First-principles data

Q: What does PET-OMAD-S (machine-learned potential) give for the zirconium titanium hafnium nitride ZrTi4HfN6 (No. 156)?
A: The incompressibility is 254 GPa.

Task: estimate the MS-B86bl result for the yttrium tantalum arsenide YTaAs (No. 139).
Answer: average DOS within approximately ±0.2 eV of the Fermi level 0.607 states/eV per atom

Q: What does GGA-PBEsol give for Sn4Ge7Si (No. 156) (-1% biaxial strain in the (0001) plane)?
A: The average DOS within approximately ±0.4 eV of the Fermi level is 0.184 states/eV per atom, the E_strain is 2.158 meV/atom and the average of the two in-plane principal stresses (tension taken as positive) is -1.313 GPa.

Task: estimate the HSE06 hybrid DFT result for Mg4YSc3Ir2 (Amm2) (-1.5% biaxial strain in the (010) plane).
Answer: average DOS within approximately ±0.2 eV of the Fermi level 0.319 states/eV per atom, E_strain 2.252 meV/atom and average of the two in-plane principal stresses (tension taken as positive) -1.065 GPa

Task: estimate the GGA-PBEsol result for YPt2Zn intermetallic (No. 139).
Answer: cell volume per atom 17.0 A^3/atom

Q: What does HSE06 hybrid DFT give for the potassium platinum sulfide K2PtS2 (No. 36)?
A: The calculated smallest direct gap is 2.933 eV.

Q: What does GGA-PBEsol give for ZnTaNO2 (No. 140)?
A: The calculated band gap is 0.00 eV.

Q: What does HSE06 hybrid DFT give for Sn5GeSi4C2 (No. 8) (+1% biaxial strain in the (001) plane)?
A: The calculated band gap is 0.00 eV.

Q: What does GW (G₀W₀@HSE06) give for cadmium carbodiimide (No. 166) (-0.5% biaxial strain in the (0001) plane)?
A: The calculated band gap is 4.28 eV.

Task: estimate the HSE06 hybrid DFT result for Ga4NAs2Sb (No. 121).
Answer: formation enthalpy -0.28 eV/atom

Task: estimate the r2SCAN+SOC result for Mo2Sn3Pb (Fmm2).
Answer: cell volume per atom 21.2 A^3/atom

Q: What does PET-OMat-S (machine-learned potential) give for Al5N2P2Sb (R3m) (+2.25% uniaxial strain along [11-20]) (remark: without LO-TO splitting)?
A: The highest Γ-point phonon frequency is 697 1/cm.

Task: estimate the DFT-LDA result for ScBiO4 (Cmmm).
Answer: formation enthalpy -2.13 eV/atom

Task: estimate the r2SCAN meta-GGA result for V3MoRu2 intermetallic (No. 123).
Answer: bulk resistivity × MFP, c direction 13.96 10⁻¹⁶ Ω m²

Q: What does GGA-PBEsol give for the scandium titanium nitride ScTiN (No. 187) (on the lattice of ScZrN) (remark: doubtful: the average over energy may be far from the value at the Fermi level itself, and can even change the other way)?
A: The average DOS within approximately ±0.2 eV of the Fermi level is 0.649 states/eV per atom.

Task: estimate the GGA-PBEsol result for Si2CN4 (Aea2).
Answer: lowest Γ-point phonon frequency excluding acoustic modes (imaginary reported as negative) 94.54 1/cm, orientationally averaged electronic relative permittivity εr,∞ 3.567 and long-wavelength refractive index n∞ averaged over polarisation directions 1.889

Q: What does GGA-PBEsol give for Ga3Al5 (Cmmm)?
A: The formation enthalpy is 0.02 eV/atom.

Task: estimate the SevenNet-l3i5 (machine-learned potential) result for lutetium orthotantalate (No. 36).
Answer: GH 53.39 GPa, Young's modulus (Voigt–Reuss–Hill average) 138.6 GPa, VRH Poisson's ratio 0.298, isotropic aggregate VP 4.625 km s⁻¹, shear sound speed (polycrystalline) 2.481 km s⁻¹ and Debye temperature from elastic wave velocities 347.3 K

Task: estimate the PET-OMat-S (machine-learned potential) result for the silver bismuth telluride Ag3BiTe4 (No. 139) (on the lattice of In3BiTe4) (remark: without LO-TO splitting).
Answer: highest Γ-point phonon frequency 64 1/cm

Q: What does HSE06 hybrid DFT give for Mg2STe (No. 160)?
A: The calculated band gap is 2.32 eV.

Task: estimate the HSE06 hybrid DFT result for the beryllium cadmium oxide BeCdO2 (No. 31).
Answer: calculated band gap 2.74 eV

Task: estimate the r2SCAN+rVV10 result for Mn3Te4 (R-3m) (remark: doubtful).
Answer: average DOS within approximately ±0.2 eV of the Fermi level 0.287 states/eV per atom and spin polarization P close to the Fermi level 98.97 %

Task: estimate the AFQMC result for BiAlO3 (Cm).
Answer: E_coh 5.194 eV/atom

Q: What does GFN1-xTB (tight binding) give for RuO2 (P42/mnm) (+1% biaxial strain in the (110) plane)?
A: The cell volume per atom is 10.7 A^3/atom.
Measurements on unstrained RuO2 (P42/mnm) find a volume of 10.45 Å³/atom (diffraction).